Computed values

According to hybrid DFT (HSE06), ZrSnO4 in I-4m2 has a calculated band gap of 4.95 eV.
At the DFT-PBEsol level, monoclinic Ga$_{2}$InN$_{3}$ in Cm (-1% isotropic strain within the (001) plane) shows a calculated band gap of 0.74 eV.
According to HSE06@PBE, triclinic Cd$_{2}$B$_{2}$O$_{5}$ in P-1 has a calculated band gap of 4.11 eV.
At the HSE06@PBE level, tetragonal Hf$_{2}$PbBaO$_{6}$ in P4/mmm shows a calculated band gap of 4.87 eV.
At the r2SCAN0 level, orthorhombic ZrHfGe$_{2}$O$_{8}$ in Pmmm (+2% isotropic strain within the (001) plane) shows a calculated band gap of 3.32 eV.
According to DFT (LDA), monoclinic BiSbSeTe$_{2}$ in P2$_{1}$/m (+2.4% strain along the [100] axis, no transverse cell relaxation) has a calculated band gap of 0.00 eV.
At the HSE06@PBE level, rhombohedral KNbO3 in R3m shows a calculated band gap of 3.99 eV.
According to HSE06@PBE, sinoite (Si$_{2}$N$_{2}$O) (+1% isotropic strain within the (100) plane) has a calculated band gap of 6.40 eV.
At the DFT-PBEsol level, Sr2OCl2 in Cmmm shows a calculated band gap of 3.38 eV.
At the HSE06@PBE level, monoclinic SnSiO$_{4}$ in P2$_{1}$ shows a calculated band gap of 4.28 eV.
At the HSE06@PBE level, a nanosheet of CdF$_{2}$ shows a calculated band gap of 5.88 eV.
At the DFT-PBEsol level, rhombohedral Sn2CdSrO6 in R3 shows a calculated band gap of 1.66 eV.
At the rev-vdW-DF2 level, ZrSnCl6 in P-31m (on the lattice of ZrTiCl6) shows a calculated band gap of 0.00 eV.
At the GW (G0W0 from PBEsol) level, monoclinic BAlN$_{2}$ in C2 shows a calculated band gap of 4.03 eV.
According to DFT (LDA), hexagonal NbScAs$_{2}$ in P-6m2 has a calculated band gap of 0.00 eV.
At the rVV10 level, vacancy-ordered double perovskite SnCs$_{2}$Cl$_{6}$ shows a calculated band gap of 2.10 eV. Experiment gives SnCs2Cl6 (Fm-3m) an optical gap of 4.89 eV (powder, diffuse reflectance).
According to DFT (r2SCAN), BaAl2ZrO6 in Imm2 has a calculated band gap of 3.78 eV.
According to HSE06@PBE, 2H-MoTe2 in P63/mmc (+2% uniaxial strain along [11-20]) has a calculated band gap of 1.08 eV. Experiment gives unstrained MoTe2 (2H, P63/mmc) a band gap of 1.0 eV.
At the HSE03 level, BiTaO4 in Cmmm shows a calculated band gap of 2.61 eV. In experiments on BiTaO4 (phase not stated), the band gap is 2.7 eV.
According to rSCAN, trigonal SiC in P3m1 has a calculated band gap of 2.13 eV. Measurements on SiC (6H, P63mc) find a band gap of 3.0 eV (298 K).
According to hybrid DFT (HSE06), cubic TiCaLiH$_{6}$ in F-43m has a calculated band gap of 0.00 eV.
At the DFT (r2SCAN) level, tetragonal TaAlO$_{4}$ in I4$_{1}$md shows a calculated band gap of 3.15 eV.
According to hybrid DFT (HSE06), tetragonal TiHf$_{5}$N$_{6}$ in P4/mmm has a calculated band gap of 0.00 eV.
According to DFT-PBE, hcp Ag (+3% isotropic strain within the (0001) plane) has a calculated band gap of 0.00 eV. Measurements on unstrained Ag (Fm-3m) find a band gap of 0 eV (a metal, no gap).
According to PBE+D3(BJ), tetragonal ScGaN$_{2}$ in P-4m2 (lattice fixed to that of GaAlN$_{2}$) has a calculated band gap of 2.60 eV.
According to DFT (r2SCAN), tetragonal Tl$_{3}$BrI$_{2}$ in P4/mmm has a calculated band gap of 1.82 eV.
According to hybrid DFT (HSE06), a nanosheet of GaTe (lattice fixed to that of GaSe) has a calculated band gap of 1.42 eV.
At the LDA (VWN) level, GeTe in Cmcm shows a calculated band gap of 0.35 eV. Experimentally, GeTe (R3m) has an optical gap of 0.8 eV (crystalline, approximate absorption edge, probably Burstein-shifted above the true gap).
According to HSE06@PBE, monoclinic AsS in C2/c has a calculated band gap of 2.29 eV. Experimentally, AsS (α-realgar, P21/c) has a band gap of 2.4 eV.
According to PBE0@PBE, orthorhombic AlGa$_{2}$As$_{3}$ in Imm2 (ε$_{biax}$ = +2% in the (001) plane, all other strains zero) has a calculated band gap of 1.90 eV.
According to DFT-PBEsol, tetragonal B$_{3}$SbP$_{4}$ in P-4m2 (lattice fixed to that of B$_{3}$AlP$_{4}$) has a calculated band gap of 0.00 eV.
According to DFT (LDA), hexagonal InNi$_{2}$ (at p = 2 GPa) has a calculated band gap of 0.00 eV.